Simulation summary

[DFT-PBEsol] CaAlGe (P-6m2, no. 187): mean atomic volume = 22.3 Å^3/atom
[rev-vdW-DF2] TaPt2Se4Te2 (Cm, no. 8): formation energy from the elements = -0.42 eV per atom
[DFT-PBEsol] Rh4Ni3 (Cm, no. 8): magnetization M = 0.31 μB/atom
[MS0] W6PtRh (P4/mmm, no. 123), +1% uniaxial strain along [001]: computed Eg = 0.00 eV
[GLLB-SC] Hf2CN4 (P-3m1, no. 164), +3% biaxial strain in the (0001) plane: electron effective mass m* = 0.93 mₑ
[DFT-HSE06] GdSn3 (Pm-3m, no. 221) (remark: not the ground state): magnetization M = 1.78 μB/atom
[PET-OMAD-S+D3(BJ) (machine-learned potential)] C2H6IP (Pbca, no. 61) (remark: without LO-TO splitting): ω_max(Γ) = 3039 cm⁻¹
[rev-vdW-DF2] C6H6AlIO2 (P-1, no. 2): computed min. direct gap = 3.187 eV
[r2SCANh] Mg2CdZnSe4 (Cm, no. 8): computed min. direct gap = 2.587 eV
[DFT-PBEsol] La4Zn4Al3In (Pm, no. 6), -1.5% uniaxial strain along [100]: D(E) averaged from about 0.4 eV below to about 0.4 eV above EF = 0.624 states/eV per atom, energy relative to the unstrained structure = 1.286 meV per atom, axial stress under uniaxial loading (tensile positive) = -1.220 GPa
[rev-vdW-DF2] AuGa3As2Se2 (P-4m2, no. 115): formation energy from the elements = -0.27 eV per atom
[rev-vdW-DF2] B2NP (P3m1): mean atomic volume = 11.0 Å^3/atom
[WC] PbI2, sheet, -0.5% biaxial strain in its plane: electron effective mass m* = 0.25 mₑ
[r2SCAN+D3(BJ)] SbCl5 (P2_1/c, no. 14), at 1 GPa: hole effective mass mh* harmonically averaged over directions = 2.098 mₑ
[PBEsol+DMFT] HfFe5 (F-43m, no. 216), +2% biaxial strain in the (001) plane: largest screened d-shell local moment in the paramagnetic phase = 2.378 μB, maximum equal-time d-shell moment = 2.675 μB
[DFT-HSE06] La2Ru2PbSi (P4mm, no. 99): mean atomic volume = 23.6 Å^3/atom
[DFT-r2SCAN] orthorhombic CdSnO3: mean atomic volume = 12.2 Å^3/atom
[DFT-PBEsol] Fe3IrSi4 (R3, no. 146): D(E) averaged from about 0.2 eV below to about 0.2 eV above EF = 0.709 states/eV per atom, spin polarization around the Fermi energy = 32.79 %, max. atomic spin moment ms = 0.408 μB
[PET-MAD-S 1.6 (machine-learned potential)] Ga2AlAsN2 (C222_1, no. 20): ΘD (elastic) = 520.4 K
[PET-OMat-S (machine-learned potential)] Mn4FePtNi4 (P4mm, no. 99), +1.6% biaxial strain in the (001) plane (remark: doubtful: it relaxed to a cell whose proportions differ from the given one's by over 8%): mean atomic volume = 12.7 Å^3/atom
[DFT-PBEsol] MnFeZn4 (Immm, no. 71), +3.38% shear strain between [100] and [001]: D(E) averaged from about 0.2 eV below to about 0.2 eV above EF = 0.561 states/eV per atom, spin polarization around the Fermi energy = -43.19 %, max. atomic spin moment ms = 3.170 μB, energy relative to the unstrained structure = 2.972 meV per atom, τ = 2.103 GPa
[CHGNet 0.3.0 (machine-learned potential)] HfTi2Cu4Si4 (Imm2, no. 44), +0.5% biaxial strain in the (010) plane: mean atomic volume = 14.0 Å^3/atom
[MS2] YRu3AlSn (P-6m2, no. 187): D(E) averaged from about 0.4 eV below to about 0.4 eV above EF = 1.069 states/eV per atom
[rVV10] IrMn (P4/mmm), +1.2% shear strain between [110] and [001] (remark: doubtful: the result may have an error that comes from the set-up or the analysis): max. atomic spin moment ms = 2.181 μB
[DFT-r2SCAN] Sr2CuO2I (R-3m, no. 166), -0.8% biaxial strain in the (0001) plane: mean atomic volume = 23.8 Å^3/atom
[DFT-HSE06] Hf2Ti2BiSb (I4mm): D(E) averaged from about 0.2 eV below to about 0.2 eV above EF = 0.399 states/eV per atom
[DFT (LDA)] BaLi2Si (P6_3/mmc, no. 194) (remark: doubtful: it includes the strain energy of another functional's geometry): formation energy from the elements = -0.28 eV per atom
[vdW-DF3-opt1] Sr2Rh2GeSi (P4mm, no. 99), -3% biaxial strain in the (001) plane: mean atomic volume = 23.2 Å^3/atom
[DFT-PBEsol] Hf4Co2NiPt (Pm, no. 6), at 20 GPa: mean atomic volume = 14.7 Å^3/atom
[DFT-PBEsol] MgVO3 (Cmcm), +0.8% biaxial strain in the (100) plane: mean atomic volume = 14.0 Å^3/atom; vs experimental value: unstrained MgVO3 (Cmmm): volume = 13.88 Å³/atom (diffraction)
[DFT-HSE06] B4NAsSb2 (Amm2, no. 38): D(E) averaged from about 0.2 eV below to about 0.2 eV above EF = 0.044 states/eV per atom
[DFT-HSE06] D019 MoCo3, +1% biaxial strain in the (0001) plane (remark: doubtful: a reported test of magnetic order or of stability may not show what is said of it): magnetization M = 0.68 μB/atom